Calculated properties

zincblende boron nitride | r2SCAN50 | volume per atom: 5.7 Å³ per atom; vs expt.: volume = 5.91 Å³/atom (diffraction)
rubidium orthovanadate (#215) | mBEEF | conduction-band effective mass: 0.89 m_e